Calculated properties

With PBEsol, we obtain for a (001) film of RuFeIr3 (about 10 Å thick (on the ordered crystal's own axes)) a density of states within about 0.2 eV of the Fermi level of 1.142 states/eV per atom, a spin polarisation near the Fermi level of 3.62 % and a largest spin moment on one atom of 2.051 μB. Calculations on Hf$_{3}$Nb$_{2}$C$_{3}$N$_{2}$ (I4/mmm) with MACE-MPA-0 (machine-learned potential) yield a volume of 11.7 Å³/atom. With r2SCAN+D3(BJ), we obtain for a neutral P antisite on the Ga site (site 4 of 6) in InGa$_{6}$P$_{3}$As$_{4}$ (R3m) (42-atom cell, from the pure elements) (remark: doubtful: it includes the strain energy of another functional's geometry) a defect formation energy of 2.92 eV. Calculations on CrPdPt$_{2}$ (P4/mmm) with PBEsol yield a net moment of 0.65 μB/atom. With HSE06, we obtain for a substitutional Be impurity at the Al site in Ga$_{3}$AlBAs$_{5}$ (Imm2) (1 in 5) (remark: doubtful: it includes the strain energy of another functional's geometry) a substitution energy of 1.06 eV. Calculations on a (101) surface slab of Ba$_{4}$CaZn (about 8 Å thick (on the ordered crystal's own axes)) with r²SCAN yield a work function of 2.32 eV. Calculations on In substituting for Pb (site 1 of 2) in Pb3Cd2S5 (C2/m) (1 in 9) with PBEsol yield a lattice constant a of 6.987 Å, a lattice constant b of 4.012 Å, a lattice constant c of 16.50 Å, a mean distance from the doped site to its 6 nearest neighbours of 2.722 Å and a change in volume per atom of -1.176 %. With PBEsol, we obtain for a neutral Ga vacancy in Zr4AuGa (P4/mcc) (24-atom cell) a density of states within about 0.4 eV of the Fermi level of 1.173 states/eV per atom. Calculations on Si substituting for Ga in ScZn2Ga2 (I4/mmm) (1 in 10) with PBEsol yield a density of states within about 0.4 eV of the Fermi level of 0.262 states/eV per atom. With LDA, we obtain for SrRh$_{2}$Sn$_{2}$ (I4/mmm) a density of states within about 0.2 eV of the Fermi level of 0.439 states/eV per atom. With MN15-L, we obtain for a neutral Si antisite on the Hf site in HfSiC$_{2}$ (Pmc2$_{1}$) (32-atom cell) a calculated widest gap near the Fermi level of 0.663 eV and a calculated gap between filled and empty levels of 0.663 eV. Calculations on CoPd4Ni4 (I4/mmm) with r²SCAN yield a volume of 12.8 Å³/atom. With PBEsol, we obtain for a substitutional Zn impurity at the Al site (site 1 of 2) in Al$_{2}$TaNbO$_{8}$ (Cm) (1 in 8) a net spin moment of the cell of 1 μB and a largest spin moment on one atom of 0.247 μB. Calculations on a neutral Sn antisite on the Zn site in La$_{5}$Zn$_{2}$Sn (I4/mcm) (32-atom cell) with HSE06 yield a density of states within about 0.4 eV of the Fermi level of 0.860 states/eV per atom. Calculations on a neutral P-on-As antisite (site 3 of 5) in In2Al5P2As5 (Cm) (42-atom cell, from the pure elements) with r²SCAN yield a defect formation energy of -0.13 eV. Calculations on YNbSi (I4/mmm) with r²SCAN yield a density of states within about 0.2 eV of the Fermi level of 1.028 states/eV per atom. With r²SCAN, we obtain for the (11-20) surface of TiV2C2 (R-3m) (10.3 Å film) a density of states within about 0.2 eV of the Fermi level of 0.560 states/eV per atom. With BLYP, we obtain for the (10-10) surface of K$_{5}$CuSb$_{2}$ (R-3m) (5.1 Å film) an ionization energy of 0.58 eV. Calculations on CdHgZn$_{3}$Se$_{5}$ (Imm2) with LDA yield a hole mass (harmonic mean over directions) of 0.089 m_e. Calculations on a neutral S monovacancy (site 3 of 6) in SnPtS$_{3}$Te (Cm) (24-atom cell, from the pure elements) with optB88-vdW (remark: doubtful: it includes the strain energy of another functional's geometry) yield a defect formation energy of 1.49 eV. With r²SCAN, we obtain for a substitutional C impurity at the As site (site 6 of 6) in ordered GaP$_{0.25}$As$_{0.75}$ (Cm) (1 in 12) a lattice constant a of 25.75 Å, a lattice constant b of 3.910 Å, a lattice constant c of 6.782 Å, a mean distance from the doped site to its 4 nearest neighbours of 2.042 Å and a change in volume per atom of -3.753 %. Calculations on a substitutional Sn impurity at the Ga site (14-fold site) in Rh$_{2}$NiGa$_{3}$ (P4/mmm) (1 in 12) with PBEsol yield a density of states within about 0.4 eV of the Fermi level of 0.461 states/eV per atom. With PBEsol, we obtain for the (010) surface of Sr$_{3}$Al$_{2}$Ge$_{2}$ (Immm) (9.6 Å film) a surface energy of 0.88 J/m2. Calculations on In5Al (Fmmm) with HSE06 yield a density of states within about 0.4 eV of the Fermi level of 0.391 states/eV per atom. Calculations on CsNa$_{2}$H$_{2}$F (Immm) with MS1 yield a hole mass (harmonic mean over directions) of 1.135 m_e. With HSE06, we obtain for the (110) surface of IrIn3 (Pnma) (5.5 Å film) a calculated band gap of 0.00 eV. In experiments on bulk IrIn3 (P42/mnm), the band gap is 0 eV (metallic, no gap). With r2SCAN+rVV10, we obtain for the (10-10) surface of Mn$_{3}$Cu$_{4}$Ge$_{2}$ (P-62m) (6.0 Å film) a net moment of 1.35 μB/atom. Calculations on the (010) surface of BaZn$_{2}$Sb$_{2}$ (Pnma) (6.7 Å film) with PBEsol yield a surface energy of 0.55 J/m2. Calculations on a substitutional As impurity at the O site (next to 1 Sn) in K2NiF4-type dibarium stannate (1 in 20) with PBEsol yield a net spin moment of the cell of 1 μB and a largest spin moment on one atom of 0.410 μB. With r²SCAN, we obtain for Sb substituting for S (next to 1 Cr and 2 In) in a sheet of InCrS3 (1 in 12) (remark: doubtful: the cells may differ in a second way, such as a distortion that only some of them made, so their differences needn't come from the stated change) a lattice constant a of 3.670 Å, a lattice constant b of 6.314 Å, a height between the outermost atoms of 6.646 Å and a change in area per atom of 0.337 %. With r²SCAN, we obtain for the (101) surface of Ba2TeH2 (I4/mmm) (12.4 Å film) a calculated smallest direct gap of 2.100 eV. With PBEsol, we obtain for neutral interstitial C in Ni$_{2}$H (P-3m1) (27-atom cell, Ni-rich) a defect formation energy of 0.24 eV.